Ge2 Sc7 Te2 (Imm2); PET-MAD-S 1.6 (machine-learned potential); volume: 22.4 A^3/atom
In3Ga2P5 (P4/mmm); WC; N(E) within ~0.2 eV of EF: 0.357 states/eV per atom
N1 Pd1 S1 Sc1 (P4/mmm); HSE; N(E) within ~0.2 eV of EF: 0.191 states/eV per atom; avg. Fermi velocity vF: 11.45 10⁵ m/s
As1 Pd1 Pt2 Te1 (P2_1/m); SG4; computed Eg: 0.00 eV
β-silver bismuth selenide, at 3 GPa; GGA-PBEsol (remark: doubtful: the gap is so narrow that the bands may be crossed or inverted); computed lowest direct bandgap: 0.834 eV
Lu2 O7 Ta1 Y1 (Cmcm), on the lattice of LaLu2TaO7; r²SCAN; average nearest-neighbour interatomic distance: 2.097 angstrom; mean bond length between the Y site and its 8 nearest neighbours: 2.503 angstrom
BaYLiTe3 (P21/m); TASK; computed lowest direct bandgap: 2.011 eV
Ir1 Li1 Se2 (P-3m1), at 4 GPa; vdW-DF-cx; bulk modulus K: 92 GPa
ScNi2Zn (P4/mmm), on the lattice of TiNi2Zn; MS0; N(E) within ~0.2 eV of EF: 0.400 states/eV per atom; avg. Fermi velocity vF: 4.737 10⁵ m/s
ZrSn2S4Se2 (C2/m); PET-MAD-S 1.6+D3(BJ) (machine-learned potential); GH: 19.54 GPa; VRH-averaged elastic modulus E: 49.65 GPa; Voigt-Reuss-Hill Poisson ratio ν_VRH: 0.271
K3 O4 Sb1 (P-43n); HSE06+BSE; binding energy E_bind of the lowest momentum-direct exciton: 1.645 eV; photon energy of the first optically allowed exciton resonance: 3.551 eV; refractive index n at 589 nm with electron-hole interaction: 1.755
zircon-type ScVO4 (I41/amd); N12-SX; computed lowest direct bandgap: 4.262 eV; median ħω of optical transitions: 8.249 eV; vs observed: optical gap 3.49 eV (77 K, lowest band of the luminescence excitation spectrum)
Mg1 Ni5 Sn1 (P4/mmm); GGA-PBEsol; volume: 13.2 A^3/atom
Cd1 O1 Zr3 (Cmcm); HSE; N(E) within ~0.2 eV of EF: 0.418 states/eV per atom
Y2Cu2S (P-6m2); HSE; formation enthalpy: -0.91 eV/atom
Cu9 Zn2 (C2/m); GGA-PBEsol; N(E) within ~0.4 eV of EF: 0.293 states/eV per atom
C1 Mg1 Zn1 (P-43m); vdW-DF3-opt1; hole conductivity effective mass (directional harmonic mean): 0.505 m_e; configurational energy (F-43m ordering taken as zero): 77.61 meV atom⁻¹
tungsten trioxide (WO3) (P-42_1m); GGA-PBEsol; volume: 14.0 A^3/atom; vs observed: WO3 (P21/c): volume 13.24 Å³/atom (diffraction)
Al5 Mo1 Nb1 Pt1 (Pmm2); AM05 (remark: doubtful: it includes the strain energy of another functional's geometry); formation enthalpy: -0.47 eV/atom
Hf1 Ni1 Pt2 (I4/mmm); GGA-PBEsol; C13: 188.8 GPa; C33: 349.5 GPa; C44: 115.3 GPa; Voigt-Reuss-Hill Poisson ratio ν_VRH: 0.316; aggregate compressional wave velocity VP: 4.588 km/s; transverse wave speed cT in a polycrystalline solid: 2.378 km/s
Cs4 K2 P1 Sb1 (P-6m2), +1% uniaxial strain along [0001]; r²SCAN; effective mass of electrons: 0.20 m_e
thiourea (CH4N2S) (Pnma); rVV10; computed Eg: 3.13 eV
As2 Cd2 Sr1 (P-3m1), +1.6% uniaxial strain along [0001]; r²SCAN (remark: without LO-TO splitting); highest phonon wavenumber at q = 0 (without LO–TO splitting): 166 cm^-1
Hg3 S6 Te2 Zn5 (P3m1); HSE; effective mass of electrons: 0.13 m_e